C2Ge3Si7 [Cm] by GFN1-xTB (tight binding) (remark: without LO-TO splitting) → top zone-centre optical mode 697 cm^-1
hexagonal NaBiO2 [P6_3/mmc, hexagonal], lattice parameters set to InBiO2 values by DFT (PBE) → ⟨d_NN⟩ 2.286 angstrom, mean Na-site bond distance (CN = 2) 2.232 angstrom
tetragonal ScInN2 [P4/mmm, tetragonal], at 1.5 GPa by HSEsol → computed min. direct gap 1.778 eV
beta-quartz germanium dioxide by DFT-LDA → computed min. direct gap 3.173 eV [lab value: GeO2 (rutile, P42/mnm): band gap 4.68 eV]
In2Al4N5Sb [P3m1], at 1 GPa by DFT (PBE) → density of states within about 0.4 eV of the Fermi energy 0.112 states/eV per atom
titanium disulfide, atomically thin sheet, lattice parameters set to ZrS2 values by PET-OMAD-S (machine-learned potential) → softest optical mode frequency at q = 0 (negative if unstable) -41.81 cm^-1
MoHfS4 [P-6m2] by DFT-LDA → B_0 60 GPa
trigonal In4TeSeS2 [P3m1, trigonal] by PET-MAD-S 1.6+D3(BJ) (machine-learned potential) → average volume per atom 29 Å^3/atom
trigonal Hf2MoN3 [P-3m1, trigonal], biaxial ε_∥ = +1.2%, (0001) plane by r2SCAN meta-GGA → density of states within about 0.2 eV of the Fermi energy 0.451 states/eV per atom, average in-plane stress (tensile positive) 2.869 GPa
Pt3Se4Te2 [C2/m] by DFT (PBE) → average volume per atom 23 Å^3/atom
cubic rhenium trioxide, biaxial ε_∥ = +1.5%, (110) plane by TPSS → average volume per atom 14 Å^3/atom [lab value: unstrained ReO3 (Pm-3m): volume 13.02 Å³/atom (diffraction)]
beta-HgS [F-43m] by PET-OMat-S (machine-learned potential) → average volume per atom 27 Å^3/atom [lab value: volume 25.05 Å³/atom (diffraction)]
ε-Ti2N [P42/mnm] by MACE-MPA-0 (machine-learned potential) (remark: without LO-TO splitting) → top zone-centre optical mode 565 cm^-1
SC16 gallium arsenide [Pa-3, cubic] by PET-OMat-S+D3(BJ) (machine-learned potential) → B_0 64 GPa [lab value: GaAs (zincblende, F-43m): bulk modulus 74.8 GPa]
TaSn [P63mc] by DFT (PBEsol) → average volume per atom 24 Å^3/atom
hexagonal TiReS2Te2 [P-6m2, hexagonal] by PET-OMat-S (machine-learned potential) (remark: doubtful: it includes the strain energy of another functional's geometry) → enthalpy of formation -0.5 eV/atom